CoCuTi2 in P4/mmm, no. 123 by PBE => mean atomic volume 13.8 A^3/atom
CoMoSi2Zr in I-4m2, no. 119, +1% biaxial strain parallel to (001) by MACE-MPA-0 (machine-learned potential) => mean atomic volume 15.4 A^3/atom
Cu6PtRh in P-6m2, no. 187, +1% biaxial strain parallel to (10-10) by PBE => mean atomic volume 13.0 A^3/atom
wurtzite TeZn in P6_3mc, no. 186 by bond-order (force field) => mean atomic volume 27.4 A^3/atom; vs experimental value: volume = 27.59 Å³/atom (diffraction)
PbSnSe2Te in R3m by rVV10 => mean atomic volume 30.2 A^3/atom
RbNiCl3 in P63/mmc by r2SCAN => mean atomic volume 24.8 A^3/atom; vs experimental value: volume = 24.74 Å³/atom (diffraction)
O5SnW in Pm, no. 6, +2.4% [100] uniaxial strain by PBEsol => mean atomic volume 13.8 A^3/atom
NiGe in Pm-3m by LDA => mean atomic volume 12.2 A^3/atom; vs experimental value: NiGe (Pnma): volume = 13.40 Å³/atom (diffraction)
GeLaMg in I4_1md, no. 109 by r2SCAN => mean atomic volume 25.9 A^3/atom
ClCoN2Zr in F222, no. 22, +3.6% biaxial strain parallel to (001) by PBEsol => mean atomic volume 15.2 A^3/atom
B2 AlPt, -1.5% biaxial strain parallel to (001) by LDA => mean atomic volume 14.0 A^3/atom
AlGa2N3 in Immm, no. 71 by LDA => mean atomic volume 8.9 A^3/atom
NbO5Ta in Pmc2_1, no. 26 by PBE => mean atomic volume 17.9 A^3/atom
antifluorite Mg2Pb, at 1.5 gigapascals by r2SCAN => mean atomic volume 25.6 A^3/atom; vs experimental value: Mg2Pb (Fm-3m) at ambient pressure: volume = 26.62 Å³/atom (diffraction)
HfNbO4 in P-4m2, no. 115 by PBEsol => mean atomic volume 10.5 A^3/atom
La2NiO6Sn in P2_1/c, no. 14, +0.5% biaxial strain parallel to (001) by PBE => mean atomic volume 13.3 A^3/atom
AlB2-type B2Sc in P6/mmm, no. 191, +2% [11-20] uniaxial strain by PBEsol => mean atomic volume 10.0 A^3/atom; vs experimental value: unstrained B2Sc (P6/mmm): volume = 10.08 Å³/atom (diffraction)
AlIn5N6 in Cm, no. 8, at 7.5 gigapascals by SevenNet-l3i5 (machine-learned potential) => mean atomic volume 14.4 A^3/atom
In2GaS3 in Immm, +1.5% biaxial strain in the (001) plane by r2SCAN => mean atomic volume 21.7 A^3/atom
rock-salt AgCl in Fm-3m by MACE-MPA-0 (machine-learned potential) => mean atomic volume 22.3 A^3/atom; vs experimental value: volume = 21.33 Å³/atom (diffraction)
Fe3NiSi in P2_13, no. 198, +3.6% biaxial strain parallel to (001) by SevenNet-l3i5 (machine-learned potential) => mean atomic volume 11.7 A^3/atom
hcp Ag in P63/mmc by PBE => mean atomic volume 18.2 A^3/atom; vs experimental value: volume = 17.81 Å³/atom (diffraction)
SrGaSn in P63/mmc by MACE-MPA-0 (machine-learned potential) => mean atomic volume 28.4 A^3/atom; vs experimental value: volume = 27.91 Å³/atom (diffraction)
RhCo4Ni in P3m1, at 6 GPa by PBEsol => mean atomic volume 10.8 A^3/atom